| Crystal | Space group | System | Functional | Remark | Result | measured |
|---|---|---|---|---|---|---|
| GeSiO4 | P21 | neutral O vacancy (site 4 of 4), 24-atom cell, from the pure elements | DFT (PBE) | - | energy of formation 3.00 eV | - |
| B₂CSe | R3m, #160 | - | rev-vdW-DF2 | doubtful | electron effective mass 0.50 mₑ | - |
| ordered W₀.₅Mo₀.₅ | Cmmm, #65 | (010) slab, d_slab = 4.4 Å | DFT (PBEsol) | - | computed E_gap 0.00 eV | - |
| AgGaO₂ (silver gallium oxide) | P3m1, #156 | (112̄0) slab, d_slab = 9.4 Å | SevenNet-0 (machine-learned potential) | - | surface energy σ 0.02 J m⁻² | - |
| ordered CdS₀.₇₅Te₀.₂₅ | R3̄m, #166 | Al dopant on a Cd site (next to 6 S), sublattice concentration 1/16 | DFT (r2SCAN) | - | energy of substitution -0.30 eV | - |
| K2SnGeSb2 | P3m1 | Bi substituting for Sn (site 1 of 2), 1 in 8 | optB86b-vdW | doubtful: it includes the strain energy of another functional's geometry | energy of substitution 0.63 eV | - |
| tetragonal hafnium dioxide | - | (100) slab, d_slab = 5.3 Å | HSE06@PBE | - | ionization potential (IP) 5.80 eV | - |
| SnGeSi₄ | Imm2, #44 | - | PET-OMat-S (machine-learned potential) | - | formation energy per atom 0.10 eV per atom | - |
| ordered Pt₃Si₁.₅Ge₀.₅ | C2/m, #12 | - | MACE-MPA-0 (machine-learned potential) | - | formation energy per atom -0.61 eV per atom | - |
| YSc₇N₈ | R3̄m, #166 | - | MACE-MPA-0 (machine-learned potential) | - | formation energy per atom -1.91 eV per atom | - |
| Cd2TeS | P4/mmm | - | r2SCAN+D4 | - | D(E) averaged from about 0.4 eV below to about 0.4 eV above EF 0.153 states/eV per atom | - |
| 2H-indium(III) arsenide | - | (101̄0) slab, d_slab = 3.7 Å | DFT (PBEsol) | - | computed E_gap 1.38 eV | InAs (wurtzite, P63mc): band gap 0.48 eV (nanostructure, 10 K, polarized photocurrent spectroscopy) |
| wurtzite cadmium telluride | - | - | bond-order (force field) | - | V/N 34.1 A^3/atom | CdTe (F-43m): volume 34.01 Å³/atom (diffraction) |
| Ta3N5 | Cmcm | - | PET-OMat-S (machine-learned potential) | - | formation energy per atom -1.11 eV per atom | formation enthalpy -849.8 kJ/mol, or -1.101 eV/atom (powder, high-temperature oxide melt drop solution calorimetry) |
| RbMo₃Te₃ | P6₃/m, #176 | (0001) slab, d_slab = 9.1 Å | PET-OMAD-S (machine-learned potential) | - | surface energy σ 0.76 J m⁻² | - |
| Ru₃Pt | Imm2, #44 | (100) slab, d_slab = 5.4 Å | DFT (LDA) | - | D(E) averaged from about 0.2 eV below to about 0.2 eV above EF 1.518 states/eV per atom | - |
| Ag₃As (silver arsenide) | P6₃/mmc, #194 | (0001) slab, d_slab = 7.2 Å | DFT (PBE) | - | vacuum work function 4.63 eV | - |
| ordered Ga₀.₇₅Al₀.₁₂₅In₀.₁₂₅N | Cm, #8 | - | MACE-MPA-0+D3(BJ) (machine-learned potential) | - | mixing energy relative to Ga₃AlN₄ and Ga₃InN₄ in the Cm structure 3.695 meV/atom | - |
| YBaCuFeO5 | P4mm | N substituting for O (5-fold site), 10% N | DFT (PBEsol) | - | total spin magnetic moment of the cell 7.61 μ_B; maximum spin magnetic moment on a single atom 3.021 μ_B | - |
| chalcopyrite-type NaPN₂ | - | (110) slab, d_slab = 7.0 Å | DFT (LDA) | - | computed E_gap 2.85 eV | - |
| HfSiO₄ (hafnium orthosilicate) | P4̄2₁m, #113 | (100) slab, d_slab = 9.0 Å | DFT (PBE) | - | electron affinity (EA) 2.57 eV | - |
| HfSn₃Se₈ | P3̄m1, #164 | 2D form, 2 layers thick | PBE+D3(BJ) | - | nearest-neighbor distance averaged over all atoms 2.700 Å; thickness between the outermost atoms 9.276 Å; average interlayer spacing 6.064 Å | - |
| ordered Zr₀.₅Ti₀.₅N | R3̄m, #166 | neutral N vacancy (next to 6 Ti), 32-atom host supercell | DFT (PBE) | - | average nearest-neighbor outward relaxation at the defect site 0.098 Å; greatest distance moved by any host atom 0.098 Å | - |
| Sb₂Te₃ (antimony tritelluride) | R3̄m, #166 | 2D form, 1-layer-thick film | PET-MAD-S 1.6+D3(BJ) (machine-learned potential) | - | cleavage energy 0.36 J m⁻² | - |
| CdHg2Se3 | P3m1 | - | DFT (PBE) | - | computed gap between the highest occupied and lowest unoccupied levels 0.000 eV | - |
| W₂MoS₆O₃ | Cmmm, #65 | - | PET-MAD-S 1.6 (machine-learned potential) | - | V/N 22.3 A^3/atom | - |
| ordered Hf₀.₂Ti₀.₈N | R3̄m, #166 | O dopant on a N site (site 2 of 3), 20% O doping | DFT (r2SCAN) | doubtful | cell parameter along the c axis 37.69 Å | - |
| CdI2 | - | S substituting for I in a sheet, under +1% of biaxial strain in its plane, 4.17% S | hybrid DFT (HSE06) | - | electron affinity (EA) 5.80 eV | - |
| InGaS₃ | R3c, #161 | (112̄0) slab, d_slab = 12.7 Å | DFT (PBEsol) | - | electron affinity (EA) 5.18 eV | - |
| YSc₄AlGaN₇ | Cm, #8 | - | DFT (PBEsol) | - | V/N 11.1 A^3/atom | - |
| wurtzite gallium(III) arsenide | P6₃mc, #186 | Fe dopant on a Ga site, sublattice concentration 1/18 | DFT (PBEsol) | doubtful: the moment doesn't fit the electron count, so bands are partly filled on this k-mesh | computed gap between the highest occupied and lowest unoccupied levels 0.000 eV | - |
| fluorite-type CoSi2 | Fm-3m | neutral Si-on-Co antisite, 24-atom cell | PW91 | - | D(E) averaged from about 0.4 eV below to about 0.4 eV above EF 0.247 states/eV per atom | - |